{"formula": "Ga3P2Sb", "sg": "I-4m2", "case": "+1.6% biaxial strain in the (001) plane", "experiment": "Ga3P2Sb (alloy, F-43m): band gap = 1.65 eV (film)", "xc": "HSE03", "computed smallest direct gap [eV]": 0.997}
{"formula": "trigonal BaMgS2O8", "sg": "P-3m1, No. 164", "xc": "DD-r2SCANH", "computed smallest direct gap [eV]": 10.08}
{"formula": "Cd3BeS2Se2", "sg": "R3m", "xc": "DFT (PBEsol)", "computed smallest direct gap [eV]": 0.897}
{"formula": "SrHOCl", "sg": "P63mc", "xc": "HSE06 hybrid DFT", "computed smallest direct gap [eV]": 6.601}
{"formula": "trigonal KMgRhCl6", "sg": "P312, No. 149", "case": "constrained to the RbMgRhCl6 lattice", "xc": "evGW0@PBEsol", "computed smallest direct gap [eV]": 4.519}
{"formula": "wurtzite ZnSe", "sg": "P63mc", "case": "+2% biaxial strain in the (11-20) plane, other dimensions held", "experiment": "unstrained ZnSe (wurtzite, P63mc): band gap = 2.79 eV (0 K)", "xc": "v2-sregTM", "computed smallest direct gap [eV]": 1.472}
{"formula": "trigonal RbLiSnCl6", "sg": "P312, No. 149", "case": "ε_biax = +1.6% in the (0001) plane, all other strains zero", "xc": "DFT (PBEsol)", "computed smallest direct gap [eV]": 3.017}
{"formula": "tetragonal Cu3SbS4", "sg": "I-42m, No. 121", "case": "constrained to the Cu3SbSe4 lattice", "experiment": "unstrained Cu3SbS4 (famatinite, I-42m): band gap = 0.74 eV (298 K)", "xc": "HISS", "remark": "doubtful", "computed smallest direct gap [eV]": 0.591}
{"formula": "tetragonal Rb2YH5", "sg": "I4mm, No. 107", "xc": "HISS", "computed smallest direct gap [eV]": 4.510}
{"formula": "orthorhombic Ga2AlBP4", "sg": "Amm2, No. 38", "case": "-4.5% strain along [010], no Poisson relaxation", "xc": "r2SCAN+D4", "computed smallest direct gap [eV]": 0.953}
{"formula": "trigonal Sr2CN2F2", "sg": "P-3m1, No. 164", "case": "+1% uniaxial deformation along [1-100]", "xc": "optB88-vdW", "computed smallest direct gap [eV]": 3.746}
{"formula": "tetragonal Rb2NaIrCl6", "sg": "I4/m, No. 87", "xc": "HSE06 hybrid DFT", "computed smallest direct gap [eV]": 3.208, "shear modulus (Hill average) [GPa]": 7.58, "Young's modulus (Hill average) [GPa]": 20.43, "elastic constant C11 [GPa]": 36.12, "elastic constant C12 [GPa]": 15.86, "elastic constant C13 [GPa]": 16.19}
{"formula": "orthorhombic Ga2AlSb3", "sg": "C222, No. 21", "xc": "HSE06 hybrid DFT", "computed smallest direct gap [eV]": 1.095}
{"formula": "orthorhombic FeAs2", "sg": "Pnnm, No. 58", "xc": "DFT-LDA", "computed smallest direct gap [eV]": 0.467}
{"formula": "YAuS2", "sg": "R-3m", "xc": "DSH", "computed smallest direct gap [eV]": 4.101}
{"formula": "trigonal SrZnCdF6", "sg": "P312, No. 149", "case": "(0001)-plane biaxial strain: +2%", "xc": "HSE06 hybrid DFT", "computed smallest direct gap [eV]": 6.674, "energy relative to the unstrained cell [meV/atom]": 3.323, "mean in-plane stress, positive in tension [GPa]": 1.716}